DFT results

* Hg₂Mg₃Se₃Te₂ in Cm: r²SCAN volume 30.1 Å3/atom
* TaTi₃C₂Si₂ in Pmm2, external pressure of 3 GPa: GGA-PBEsol volume 13.3 Å3/atom
* iron monosulfide (FeS) in P6₃/mmc: r²SCAN volume 12.2 Å3/atom; vs experimental value: FeS (P-62c): volume = 15.09 Å³/atom (diffraction)
* Ba₂Sr₂SiGeS₈ in Pm: r²SCAN volume 26.4 Å3/atom
* HfZrN₂ in C2/m, +1% (001) biaxial strain: r²SCAN volume 11.9 Å3/atom
* mitrofanovite Pt₃Te₄: rev-vdW-DF2 volume 23.9 Å3/atom; vs experimental value: volume = 23.21 Å³/atom (diffraction)
* SrPt₂P₂ in I4/mmm: PET-OMat-S (machine-learned potential) volume 18.6 Å3/atom
* ZrAgF6 in Fm-3m: r²SCAN (remark: doubtful) volume 18.6 Å3/atom
* Zr2CrAg in P4/mmm, -2% biaxial strain in the (001) plane: GGA-PBEsol volume 17.7 Å3/atom
* SrAlGeH in P3m1, +1% (10-10) biaxial strain: r²SCAN volume 19.7 Å3/atom
* Sc2S2Se in R-3m: r2SCAN+D3(BJ) volume 22.3 Å3/atom
* Ag₂B₂S₂TeSe in C2: GGA-PBEsol volume 17.9 Å3/atom
* NaHg₂GaS₄ in I-42m, +1.5% (001) biaxial strain: SOGGA volume 23.8 Å3/atom
* V₃Si₂C₂N₃ in R3m: GGA-PBEsol volume 8.6 Å3/atom
* Zr3Pb3C4Ge2 in Pmm2: PET-OMAD-S (machine-learned potential) volume 20.5 Å3/atom
* ScTa₆Nb₂ in P-3m1: GGA-PBEsol volume 18.0 Å3/atom